First-principles data

When the yttrium titanium nitride YTi2N3 in #139 is calculated with LDA, the atomic volume is 11 Å³ per atom.

We ran SevenNet-l3i5+D3(BJ) (machine-learned potential) on LuScCF2 in #12 and found that its atomic volume is 14 Å³ per atom.

When Na2GeN2 in #139 (-1.5% biaxial strain in the (100) plane) is calculated with r2SCAN (remark: without LO-TO splitting), the highest Γ-point phonon frequency is 995 cm^-1.

We ran MS-B86bl on the cesium indium bismuth iodide Cs2InBiI6 in #148 and found that its atomic volume is 53 Å³ per atom.

We ran r2SCAN+rVV10 on trigonal Se in #152 (+0.75% uniaxial strain along [1-100]) (remark: doubtful: it relaxed to a cell whose proportions differ from the given one's by over 8%) and found that its calculated E_g^dir is 1.226 eV. In the lab, unstrained Se (P3221) shows a smallest direct gap of 1.95 eV (at an unstated temperature).

When MgRu2Al3 in P4/mmm is calculated with TM, the D(E) averaged from about 0.2 eV below to about 0.2 eV above E_F is 0.232 states/eV per atom.

When AlGa3TiO8 in Cm (at 10 GPa) is calculated with r2SCAN (remark: without LO-TO splitting), the highest Γ-point phonon frequency is 864 cm^-1.

We ran r2SCAN on Cu2HgSnSe3Te in Cm (-0.5% biaxial strain in the (010) plane) and found that its D(E) averaged from about 0.2 eV below to about 0.2 eV above E_F is 0.059 states/eV per atom, its elastic strain energy is 0.395 meV per atom and its mean in-plane stress σ_∥ (positive = tensile) is -0.479 GPa.

When intermetallic TiRuPdGa in #119 is calculated with PBEsol, the wavenumber of the lowest-lying optical phonon at the Brillouin zone centre (negative if imaginary) is 141.0 cm^-1, the e-ph resistivity at 300 K (I ∥ ab) is 141.0 micro-ohm cm, the phonon contribution to the c-axis resistivity at 300 K is 7.726 micro-ohm cm, the λ is 0.276 and the electronic MFP λ_e (T = 300 K) is 8.232 nm.

When ZrPt2S2Se4 in P3m1 (+1.5% shear strain between [11-20] and [1-100]) is calculated with r2SCAN+D3(BJ), the D(E) averaged from about 0.2 eV below to about 0.2 eV above E_F is 0.103 states/eV per atom, the elastic strain energy is 0.874 meV per atom and the shearing stress is 0.865 GPa.

We ran PET-OMat-S (machine-learned potential) on the strontium iron gold phosphide Sr2FeAuP2 in #187 (remark: not the ground state) and found that its ΔH_f is -0.7 eV atom⁻¹.

When Sn2Bi2TeS4 in #8 is calculated with r2SCAN, the ΔH_f is -0.4 eV atom⁻¹.

When Sn2Pb2CGe3 in #25 is calculated with r2SCAN, the ΔH_f is 0.5 eV atom⁻¹.

We ran LDA on intermetallic Zr2AuGa in #123 and found that its ΔH_f is -0.6 eV atom⁻¹.

When intermetallic Mg2ScSn in #123 is calculated with LDA, the Θ_D (elastic) is 400.4 K.

We ran SG4 on intermetallic Ti3Ta2Zn in #65 (remark: doubtful: the cells may differ in a second way, such as a distortion that only some of them made, so their differences needn't come from the stated change) and found that its D(E) averaged from about 0.2 eV below to about 0.2 eV above E_F is 1.223 states/eV per atom.

We ran HSE06 on In2B2As3Sb in #8 and found that its calculated band gap is 0.0 eV.

When intermetallic Pd2AuIn4 in #12 is calculated with BLYP, the atomic volume is 25 Å³ per atom.

When Cd2HgZnSTe3 in Amm2 is calculated with Stillinger-Weber (force field), the atomic volume is 30 Å³ per atom.

We ran HSE06 on CaPdAu4 in F-43m and found that its bulk elastic modulus is 109 GPa.

When cinnabar CdTe in #152 is calculated with PBEsol, the a is 4.535 angstrom, the lattice parameter c is 10.27 angstrom, the ρ is 6.539 g cm⁻³ and the avg. NN distance r_NN is 2.838 angstrom. Experimentally, CdTe (cubic, F-43m) has a density of 5.87 g/cm³ (300 K).

We ran HSE06 on the strontium zirconium nitride SrZrN2 in #166 and found that its atomic volume is 14 Å³ per atom.

When the iron gallium telluride FeGa2Te4 in #111 (-2.4% uniaxial strain along [001]) is calculated with r2SCAN (remark: not the ground state; doubtful: the gap is so narrow that the bands may be crossed or inverted), the calculated band gap is 0.0 eV.

We ran MS-B86bl on V4Ni in C2/m and found that its D(E) averaged from about 0.2 eV below to about 0.2 eV above E_F is 1.061 states/eV per atom.